{"compound": "InAlN2", "space_group": "R-3m, no. 166", "system": "under -0.5% of biaxial strain in the (0001) plane (on the ordered crystal's own axes)", "method": "PBEsol", "length of lattice vector a [Å]": 3.060, "lattice parameter c [Å]": 15.28}
{"compound": "RbMnBr3", "space_group": "P63/mmc, no. 194", "method": "PBE", "length of lattice vector a [Å]": 7.634, "lattice parameter c [Å]": 6.554, "mass density [g/cm3]": 3.817, "mean nearest-neighbor separation [Å]": 2.920, "shortest interatomic distance d_min [Å]": 2.696, "experimental value": "a = 7.56, c = 6.35 Å (diffraction), density 3.98 g/cm³ (CsNiCl3 type, 298 K, pycnometry)"}
{"compound": "ScGaAl2O6", "space_group": "Pm, no. 6", "method": "PBEsol", "length of lattice vector a [Å]": 6.041, "lattice parameter b [Å]": 3.024, "lattice parameter c [Å]": 11.74, "mass density [g/cm3]": 4.232, "mean nearest-neighbor separation [Å]": 1.860, "β (conventional cell) [deg]": 104.5}
{"compound": "Nb2CSn MAX phase", "method": "r2SCAN", "length of lattice vector a [Å]": 3.263, "lattice parameter c [Å]": 13.79, "experimental value": "a = 3.245, c = 13.77 Å (hexagonal H-phase (Cr2AlC type, MAX phase), ceramic, powder X-ray diffraction)"}